HfSc2Cu3Al6 intermetallic [C2/m] by DFT (PBEsol) → formation enthalpy -0.38 eV per atom
PtCo3Al4 [P4/mmm] by DFT (LDA) → formation enthalpy -0.73 eV per atom
rubidium sodium hydride (RbNa2H3) [Immm] by hybrid DFT (HSE06) → formation enthalpy -0.20 eV per atom
Co2PtNi2 intermetallic [C2/m] by optB86b-vdW (remark: doubtful: it includes the strain energy of another functional's geometry) → formation enthalpy -0.04 eV per atom
SnNi3Ge2 [P6/mmm] by MS0 → formation enthalpy -0.29 eV per atom
Nb4Co5Ir3 intermetallic [P2/m] by DFT (r2SCAN) (remark: doubtful) → formation enthalpy -0.26 eV per atom
magnesium zinc cadmium arsenide (Mg4ZnCdAs4) [Cm] by rev-vdW-DF2 (remark: doubtful: it includes the strain energy of another functional's geometry) → formation enthalpy -0.33 eV per atom
Cu2Al2Te3Se [C2] by SOGGA → formation enthalpy -0.30 eV per atom
niobium zirconium carbide (NbZrC) [P3m1] by PET-MAD-S 1.6 (machine-learned potential) → formation enthalpy -0.67 eV per atom
MgLa2Zn intermetallic [P4/mmm] by MACE-MPA-0 (machine-learned potential) → formation enthalpy -0.22 eV per atom
Sn2SiS2Se4 [P3m1] by rVV10 → formation enthalpy -0.29 eV per atom
tungsten tantalum vanadium carbide (WTa2VC3) [R3m] by hybrid DFT (HSE06) → formation enthalpy -0.49 eV per atom
pseudobrookite MgTi2O5 by DFT (PBEsol) → formation enthalpy -3.08 eV per atom; vs observed: formation enthalpy = -2509 kJ/mol, or -3.251 eV/atom (298 K, NIST-JANAF thermochemical tables)
Mg2BeHgZn2Te3S3 [P1] by hybrid DFT (HSE06) (remark: doubtful: it includes the strain energy of another functional's geometry) → formation enthalpy -0.80 eV per atom
ScPbO2Cl [I4mm] by DFT (r2SCAN) → formation enthalpy -2.41 eV per atom
Pt2SO [Fmmm] by DFT (PBEsol) → formation enthalpy -0.33 eV per atom
RbCdInI6 [P312] by DFT (PBEsol) → formation enthalpy -0.92 eV per atom
Pd3Pt2AuIn6 intermetallic [Immm] by DFT (PBEsol) → formation enthalpy -0.42 eV per atom
Al2RuPd [Fm-3m] by r²SCAN-L → formation enthalpy -0.78 eV per atom
Hf4RhIn intermetallic [P4/mmm] by DFT (PBEsol) → formation enthalpy -0.40 eV per atom
Cd3Ga3Sb3SeS2 [Cm] by SevenNet-0 (machine-learned potential) → formation enthalpy -0.38 eV per atom
Nb3CN2 [Amm2] by hybrid DFT (HSE06) (remark: doubtful: it includes the strain energy of another functional's geometry) → formation enthalpy -0.96 eV per atom
TaCo2 intermetallic [Cmmm] by DFT (r2SCAN) → formation enthalpy -0.08 eV per atom
scandium titanium boride (ScTi2B4) [Immm] by DFT (PBEsol) → formation enthalpy -0.87 eV per atom